DFT results

With PBEsol, we obtain for the (100) surface of NaBiSSe [Pmn21] (4.2 Å film) an ionization energy of 4.4 eV.
Calculations on orthorhombic Ga3NAs2(1 0 0) [Imm2, orthorhombic] (film thickness 7.5 Å) with r2SCAN+D4 yield an ionization energy of 5.5 eV.
With r2SCAN, we obtain for rhombohedral ordered Sn0.5Ge0.5(11-20) [R-3m, rhombohedral] (d_slab = 4.4 Å, hydrogen termination) an ionization energy of 5.1 eV.
Calculations on a neutral missing O atom (3-fold site) in a sheet of PdSeO3 (20-atom host supercell) with LDA (remark: doubtful) yield an ionization energy of 6.0 eV.
With r2SCAN+D4, we obtain for a two-dimensional crystal of rhombohedral Sb2Se3 [R-3m, rhombohedral] (layer count 2) an ionization energy of 5.3 eV. In experiments on Sb2Se3 (orthorhombic, Pbnm setting, Pnma), the ionisation energy is 5.13 eV ((100) face, XPS valence band edge and secondary electron cut-off).
With PBE, we obtain for a (110)-oriented film of ZrSnS4 (zirconium tin sulfide) (≈8-Å-thick layer, film plane {100} in the underlying cubic frame, outermost S exchanged for Te) an ionization energy of 5.6 eV.
Calculations on orthorhombic ZrGeTe4(1 1 0) [Cmc21, orthorhombic] (film thickness 11.6 Å) with PBE yield an ionization energy of 4.7 eV.
Calculations on rhombohedral ordered AlP0.5Sb0.5(11-20) [R3m, rhombohedral] (film thickness 8.3 Å) with LAK yield an ionization energy of 5.3 eV.
With rev-vdW-DF2, we obtain for a sheet of In4TeSeS2 [Cm] (1 layer) (remark: doubtful) an ionization energy of 5.8 eV.
Calculations on the (10-10) surface of wurtzite BP [P63mc] (11.1 Å film) with r2SCAN yield an ionization energy of 5.2 eV.
With LDA, we obtain for tetragonal AgGaS2(1 1 0) (film thickness 10.0 Å) an ionization energy of 6.2 eV.
Calculations on the (11-20) surface of InAlO3 [R3m] (11.5 Å film) with HSEsol yield an ionization energy of 7.5 eV.